Computed values

| crystal | space group | theory | result | lab value |
|---|---|---|---|---|
| CoO2 | R-3m | r²SCAN | V/N 10.3 Å^3/atom | CoO2 (Cm): volume 10.12 Å³/atom (diffraction) |
| CuMnRbSe₂ | I4̄m2, no. 119 | r²SCAN | mass density 5.00 g/cm3; formation energy with respect to competing phases -17 meV atom⁻¹; cohesion energy 3.55 eV atom⁻¹ | - |
| BeSiAsP | I212121 | r²SCAN | G-modulus 70 GPa; Young modulus 167 GPa | - |
| iron(III) chloride (FeCl₃) | P6₃/mcm, no. 193 | r²SCAN+U+rVV10 | ΔHf -0.99 eV atom⁻¹ | FeCl3 (molysite, R-3): formation enthalpy -95.8 kcal/mol |
| Cl₆NiTl₂V | Fm3̄m, no. 225 | r²SCAN+rVV10 | mass density 5.29 g/cm3; formation energy with respect to competing phases 51 meV atom⁻¹; cohesion energy 3.57 eV atom⁻¹ | - |
| HgKSb | P6₃/mmc, no. 194 | HSEsol | V/N 33.9 Å^3/atom | - |
| La2CuCoO6 | R-3 | r²SCAN+rVV10 | magnetization M 0.20 μB per atom | - |
| V4C3 | R-3m | PBE | mass density 5.80 g/cm3; formation energy with respect to competing phases 63 meV atom⁻¹; cohesion energy 6.93 eV atom⁻¹; density of states at the Fermi level 0.44 per eV per atom | - |
| Ag₂H₂Mg₃ | I4/mmm, no. 139 | r²SCAN | ΔHf -0.14 eV atom⁻¹ | - |
| H₁₂Mg₃Ni₂ | P4̄m2, no. 115 | r²SCAN | mass density 2.66 g/cm3; formation energy with respect to competing phases 79 meV atom⁻¹; cohesion energy 2.61 eV atom⁻¹; density of states at the Fermi level 0.20 per eV per atom | - |
| CaCr2O4 | Fd-3m | r²SCAN | mass density 4.23 g/cm3; cohesion energy 5.57 eV atom⁻¹ | CaCr2O4 (phase not stated): density 4.8 g/cm³ (pycnometry) |
| scheelite-type strontium molybdate | - | r²SCAN | computed lowest direct bandgap 4.16 eV | - |
| aluminium fluoride (AlF₃) | P6/mmm, no. 191 | r²SCAN | computed E_gap 8.75 eV | AlF3 (R-3c): band gap 11.0 eV (approximate value) |
| Ti2AlB2 | P-6m2 | PBE | mass density 3.96 g/cm3; cohesion energy 6.09 eV atom⁻¹; density of states at the Fermi level 0.33 per eV per atom | - |
| NaCr4O2N3 | R-3m | r²SCAN | V/N 9.4 Å^3/atom | - |
| GaLi₃O₃ | Pm3̄m, no. 221 | r²SCAN+rVV10 | ΔHf -2.03 eV atom⁻¹ | - |
| Cr₂CsF₆ | C2/m, no. 12 | r²SCAN+U | V/N 16.0 Å^3/atom | - |
| ordered Cs₀.₅K₀.₅AuS₂ | P4/mbm, no. 127 | r²SCAN | ΔHf -0.69 eV atom⁻¹ | - |
| ordered Na₀.₂₅Li₀.₇₅SiF₅ | I4₁/a, no. 88 | r²SCAN | V/N 11.2 Å^3/atom | - |
| NiS₆Sn₃ | C2/m, no. 12 | r²SCAN | ΔHf -0.44 eV atom⁻¹ | - |
| MoO₆SrZr | P2₁2₁2, no. 18 | PBE | magnetization M 0.00 μB per atom | - |
| SrPt3P | P4/nmm | r²SCAN | ΔHf -0.94 eV atom⁻¹ | - |
| BaCrS2 | P4/nmm | PBE | mass density 4.38 g/cm3; formation energy with respect to competing phases 62 meV atom⁻¹; cohesion energy 4.34 eV atom⁻¹ | - |
| CoCuGa₂Sc₂ | P2₁/m, no. 11 | PBE | B0 103 GPa | - |